- naquite (iron monosilicide): PBE calculated smallest direct gap 0.170 eV [observed: smallest direct gap 0.08 eV (single crystal, 4.2 K, infrared reflectivity and THz spectroscopy)]
- hexagonal ScP2 in P6/mmm, hexagonal: PBE formation energy -0.55 eV/atom